crystal, space group, case, theory, remark, result, experiment
Cd3PbS4, Pm-3m, -, MS2, -, calculated band gap 0.0 eV, -
InGaN₂, "P3m1, no. 156", -, DFT-PBE, doubtful: it includes the strain energy of another functional's geometry, enthalpy of formation -0.1 eV per atom, -
FeOF, "Pmn2₁, no. 31", -3.6% biaxial strain parallel to (001), PET-OMat-S (machine-learned potential), -, mean atomic volume 11 Å³/atom, -
Pb₃ZrTi₂O₉, "P4mm, no. 99", uniaxially strained by +1% along [001], PW91, -, CBM effective mass 0.78 m_0, -
Mn2SnTiO6, R3, -, SevenNet-0 (machine-learned potential), -, K0 139 GPa, -
HfTiS₄, "P3̄m1, no. 164", uniaxially strained by +2.4% along [0001], optB88-vdW, -, "directionally averaged hole effective mass (harmonic mean) 0.232 m_0; strain energy per atom 1.507 meV atom⁻¹; σ (uniaxial, tension positive) 0.898 GPa", -
V2N, I41/amd, -, SevenNet-l3i5 (machine-learned potential), -, elastic constant C44 94.85 GPa, -
Hg4SSe3, P3m1, +1.2% biaxial strain in the (0001) plane, Stillinger-Weber (force field), -, mean atomic volume 28 Å³/atom, -
AlB2-type NbB2, P6/mmm, -, DFT-PBEsol, -, enthalpy of formation -0.8 eV per atom, "formation enthalpy = -247 kJ/mol, or -0.854 eV/atom (298 K, oxygen bomb calorimetry)"
W₄S₃Se₅, "P3m1, no. 156", -, MACE-MPA-0+D3(BJ) (machine-learned potential), -, mean atomic volume 20 Å³/atom, -
HfSiO₄, "P6₃mc, no. 186", -, r2SCAN+rVV10, -, calculated band gap 5.2 eV, HfSiO4 (amorphous): band gap = 6.0 eV
WMoO₆, -, "two-dimensional (2D) nanosheet, in-plane strain: +4.5%, biaxial", DFT-r2SCAN, doubtful, IP 9.4 eV, -
Na₂Be₃S₄, "P6̄m2, no. 187", +1.2% biaxial strain parallel to (0001), PET-OMat-S (machine-learned potential), -, strain energy per atom 2.677 meV atom⁻¹; mean biaxial stress (tension positive) 1.766 GPa, -
Mg2CdZn5Te8, R3m, -, PET-OMat-S (machine-learned potential), -, enthalpy of formation -0.6 eV per atom, -
MoSnSe₄, -, two-dimensional (2D) nanosheet, DFT-PBEsol, -, work function 5.2 eV, -
RuNi₃Ge₄, "Pm, no. 6", uniaxially strained by +2.4% along [001], DFT-PBEsol, -, mean atomic volume 14 Å³/atom, -
B1 SrS, -, -, TASK, -, CBM effective mass 0.43 m_0, -
MgGeO₃, "P4mm, no. 99", -, DFT (LDA), doubtful, directionally averaged hole effective mass (harmonic mean) 1.151 m_0, -
HfSn₃S₈, "I4̄2m, no. 121", -, PET-OMat-S (machine-learned potential), -, mean atomic volume 22 Å³/atom, -
Al3O4, Imma, -, DFT-PBE, -, mean atomic volume 10 Å³/atom, -
TaNbC₂, "R3̄m, no. 166", -, PET-OMat-S (machine-learned potential), -, enthalpy of formation -0.6 eV per atom, -
LiSbO₃, "R3̄, no. 148", -, DFT-PBE, -, CBM effective mass 0.44 m_0, -
Y₃GaAs₄, "P3m1, no. 156", at a pressure of 8 GPa, HSE06@PBE, "doubtful: the step to a band edge, which was taken from another method's bands, may not hold here", calculated direct band gap 0.677 eV, -
Mg₂Cd₂SSeTe₂, "Pmm2, no. 25", -1% biaxial strain parallel to (001), PET-OMat-S (machine-learned potential), -, mean atomic volume 30 Å³/atom, -
Zn₇S₄Se₃, "R3m, no. 160", "R3m configuration, 29% heteroatomic pairs", mBJ, -, calculated direct band gap 2.940 eV, -
portlandite (CaH₂O₂), -, -, rev-vdW-DF2, -, directionally averaged hole effective mass (harmonic mean) 1.255 m_0; arithmetic mean of the Voigt and Reuss shear moduli 23.24 GPa; Young's modulus (Voigt–Reuss–Hill average) 57.98 GPa; elastic constant C11 106.2 GPa; elastic constant C12 33.27 GPa, "shear modulus = 21.2 GPa (single crystal, Brillouin scattering), Young's modulus = 38 GPa, C11 = 102 GPa (single crystal, Brillouin scattering), C12 = 32.1 GPa (single crystal, Brillouin scattering)"
Ca₂FeSbO₆, "P2₁/m, no. 11", -, r2SCAN+rVV10, not the ground state, magnetization M 0.5 Bohr magnetons per atom, -
Sn2GeSiO8, Cmmm, -, MACE-MPA-0+D3(BJ) (machine-learned potential), -, enthalpy of formation -2.1 eV per atom, -
Ta4NbC5, R-3m, -2% uniaxial strain along [0001], AM05, -, "N(E) within ~0.2 eV of EF 0.341 states/eV per atom; strain energy per atom 6.465 meV atom⁻¹; σ (uniaxial, tension positive) -9.619 GPa", -
PbRuO₃, "Pm3̄m, no. 221", -, DFT-PBE, -, N(E) within ~0.2 eV of EF 0.537 states/eV per atom; spin polarisation in the vicinity of the Fermi level -8.50 %; largest atomic spin magnetic moment 1.033 μB, -
YNbO₄, "Cmmm, no. 65", at a pressure of 4.5 GPa, DFT-PBEsol, -, d_max from O to its first coordination shell 2.035 angstrom; relative volume change -2.379 %, -
Ni₂CuInSb, "P3m1, no. 156", -, DFT-PBEsol, -, mean atomic volume 16 Å³/atom, -